Calculated properties

At the r²SCAN+rVV10 level, alpha-SrAl2O4 shows a V/N of 13.5 Å³ per atom. In experiments on it, the volume is 13.71 Å³/atom (diffraction). At the r²SCAN+rVV10 level, BaCdBi2 (I4/mmm) shows a V/N of 33.5 Å³ per atom. At the r²SCAN level, the (112) surface plane of tetragonal TiIr shows a work function φ of 4.01 eV. According to r²SCAN+rVV10, ordered Mg0.8Hg0.2Se (I-4m2) has a mass density of 4.33 g/cc, an energy relative to competing phases of 27 meV atom⁻¹ and a cohesive energy of 3.35 eV/atom. At the r²SCAN level, Cd2Ti3O8 (P63mc) shows a shear modulus of 40 GPa and a Young's modulus of elasticity of 109 GPa. At the r²SCAN level, the (210) surface plane of Nb6OsAl (Pm-3) shows a surface formation energy of 2.61 J m-2. According to r²SCAN+rVV10, the (11-23) surface of Zn5TeSe4 (R3m) has a surface formation energy of 0.60 J m-2. At the r²SCAN level, Sc2BiSe (P63/mmc) shows a net magnetization of 0.00 μ_B/atom. At the r²SCAN level, orthorhombic SrBi4Ti4O15 (remark: with most of the surface rearranged) shows a particle flatness (Wulff model) of 1.11 and a weighted surface energy γ̄ (Wulff shape) of 0.90 J m-2. According to r²SCAN, BaMnS2 (Pnma) has a shear modulus of 23 GPa and a Young's modulus of elasticity of 59 GPa. According to G0W0 from r²SCAN, NbBO4 (I41/amd) has a calculated G0W0 band gap of 4.41 eV. According to r²SCAN+rVV10, the (001) surface plane of NiTe (P4/nmm) has a work function φ of 4.75 eV. According to r²SCAN, Cr6CN2 (P-31m) has a V/N of 10.4 Å³ per atom. At the r²SCAN level, the (001) surface plane of KHo2CuSe4 (Cmcm) shows a surface formation energy of 0.47 J m-2. According to r²SCAN+rVV10, interstitial cobalt (Co_{i}) in ordered In0.125Ga0.875Sb (F-43m) has a Co binding energy (one added atom) of -2.35 eV, a volume change on inserting one Co atom of 21.3 Å3 and a Δμ_tot of the cell upon incorporation of a single Co atom of 1.23 Bohr magnetons. According to r²SCAN, Ti6CN (C2) has a B0 of 129 GPa. At the r²SCAN level, the (10-2) surface of Ga9As8N (P1) shows a surface formation energy of 0.66 J m-2. According to HSE, ZnWB4C16N16 (P-3m1) has a calculated E_gap of 0.42 eV. According to r²SCAN, K4As2Se5 (Cm) has a heat of formation of -0.85 eV/atom. According to r²SCAN, Sr5Nb4O15 (P-3c1) has an O vacancy formation energy E_vac at the surface of 5.37 eV. According to r²SCAN+rVV10, Ca35WN12Te18 (P1) has a net magnetization of 0.00 μ_B/atom. At the rev-vdW-DF2 level, Ge3Te4 (R-3m) shows a mass density of 6.27 g/cc, an energy relative to competing phases of 30 meV atom⁻¹ and a D(EF) of 0.64 per eV per atom. At the r²SCAN+rVV10 level, a neutral cadmium vacancy (V_{Cd}) in Cd3BeTe4 (P-43m) (Cd-rich) shows a ΔEf of 2.73 eV. At the r²SCAN+rVV10 level, AlPO4 (P21) shows a heat of formation of -2.87 eV/atom. Measurements on AlPO4 (phase not stated) find a formation enthalpy of -1733.8 kJ/mol (single crystal, 298 K).